Simulation summary

Calculations on HfCrNi2B2 in P-62m with DFT (PBE) yield a formation energy of -0.47 eV/atom.
Calculations on ordered Ga0.5Al0.5As in P3m1 (+3.6% biaxial strain in the (0001) plane) with DFT (r2SCAN) yield an electron effective mass of 0.14 mₑ.
With DFT (LDA), we obtain for Ba3GeSe4 in P4/mmm an electron effective mass of 0.23 mₑ.
Calculations on ScBN2 in P-6m2 with DFT (LDA) yield a minimum optical phonon frequency ω_min at the Γ point (imaginary modes negative) of -464.7 cm^-1.
With DFT (PBE), we obtain for HfZrMnSi4 in Cmcm a cell parameter a of 3.686 Å, a b of 33.02 Å and a unit-cell edge length c of 3.672 Å.
With DFT (PBEsol), we obtain for CsRbMnH6 in F-43m a total magnetic moment per atom of 0.33 Bohr magnetons per atom.
With PBE+D3, we obtain for monoclinic Ag2CO3 an electron effective mass of 0.74 mₑ.
With DFT (PBE), we obtain for Sn2Pt2S7Se in Cm (-2% uniaxial strain along [010]) an electron effective mass of 0.45 mₑ.
Calculations on CoNiSn2 in Pmm2 with DFT (r2SCAN) yield an average DOS within approximately ±0.2 eV of the Fermi level of 0.358 states/eV per atom, a ⟨v_F⟩ of 3.891 10⁵ m/s, a spin polarisation near the Fermi level of -1.22 % and a largest on-site spin moment of 1.290 Bohr magnetons.
Calculations on an atomically thin sheet of CuF2 (+1.2% biaxial strain in its plane) with rSCAN yield a harmonic mean of the directional hole effective masses of 3.153 mₑ, a largest on-site spin moment of 0.766 Bohr magnetons, a strain energy of -1.411 meV per atom and an average in-plane stress σ_2D (+ tensile, − compressive) of 0.727 N/m.
With DFT (r2SCAN), we obtain for an atomically thin sheet of Mo3ReS8 a work function Φ of 4.37 eV.
Calculations on Hg6SeS2Te3 in P31m with Stillinger-Weber (force field) yield an atomic volume of 29.6 Å³/atom.
Calculations on PtTi in P4/mmm (on the lattice of PtFe) with DFT (PBEsol) yield an average DOS within approximately ±0.4 eV of the Fermi level of 1.069 states/eV per atom.
As measured, unstrained CuRhO2 (3-layer polytype, R-3m) has a band gap of 1.9 eV (powder, absorption edge in diffuse reflectance). With DFT (r2SCAN), we obtain for 3R-CuRhO2 (+2.25% shear strain between [0001] and [1-100]) a calculated electronic band gap of 1.01 eV.
Calculations on Hf2NbMoN4 in P3m1 (+0.8% biaxial strain in the (0001) plane) with DFT (PBE) yield an average DOS within approximately ±0.2 eV of the Fermi level of 0.509 states/eV per atom, a strain energy of 2.091 meV per atom and an average in-plane stress (tensile positive) of 3.443 GPa.
Calculations on InGaSeTe in R3m with SevenNet-0+D3(BJ) (machine-learned potential) (remark: without LO-TO splitting) yield a highest phonon wavenumber at q = 0 (without LO–TO splitting) of 236 cm^-1.
As measured, Si (phase not stated) has an electron mass of 0.19 m_e (light electrons (smaller of two masses)). Calculations on Si in C2/m with DFT (PBE) (remark: doubtful: the gap is so narrow that the bands may be inverted) yield an electron effective mass of 0.30 mₑ.
When LuFe2O4 (R-3m) is measured, the band gap is 0.5 eV (optical spectroscopy). With DFT (PBE), we obtain for LuFe2O4 in R-3m (spins alternating (10-10) planes) (remark: doubtful: the gap is so narrow that the bands may be crossed or inverted) a calculated lowest direct band-gap energy E_dir of 0.173 eV.
With PBE+D3(BJ), we obtain for MoSSe in P6_3mc (-0.8% uniaxial strain along [1-100]) a cell parameter a of 3.194 Å, a unit-cell edge length c of 12.38 Å, a volumetric mass density of 6.253 g/cm³, an average nearest-neighbor distance of 2.438 Å, a minimum first-shell coordination distance d_min of Mo of 2.397 Å and a longest Mo–X distance (X = first-shell neighbor) of 2.525 Å.
When AlN (P63mc) is measured, the formation enthalpy is -318 kJ/mol (hexagonal, 298.15 K). With PW91, we obtain for wurtzite AlN in P6_3mc (remark: doubtful: it includes the strain energy of another functional's geometry) a formation energy of -1.43 eV/atom.
Calculations on ordered In0.75Ga0.25P in Pmmm (at 3 GPa) with PET-MAD-S 1.6 (machine-learned potential) yield an atomic volume of 19.3 Å³/atom.
In the lab, Pd (Fm-3m) shows a Poisson's ratio of 0.393 (polycrystal, static optical interferometry) and a longitudinal speed of sound of 4.599 km/s (298 K, quasi-isotropic). In the lab, Pd (fcc, Fm-3m) shows a transverse speed of sound of 1900 m/s, or 1.9 km/s. Calculations on dhcp Pd with DFT (r2SCAN) yield an elastic constant C13 of 143.0 GPa, an elastic constant C33 of 265.9 GPa, an elastic constant C44 of 29.71 GPa, a ν (Hill average) of 0.435, a longitudinal wave speed c_L in a polycrystal of 4.315 km s⁻¹ and a shear sound speed (polycrystalline) of 1.468 km s⁻¹.
With DFT (r2SCAN), we obtain for MnFe2CoNi8 in Pmm2 (+2.4% uniaxial strain along [010]) a total magnetic moment per atom of 1.40 Bohr magnetons per atom.
Calculations on Sr2HfTiO6 in I4/m with DFT (r2SCAN) (remark: doubtful) yield an electron effective mass of 0.84 mₑ.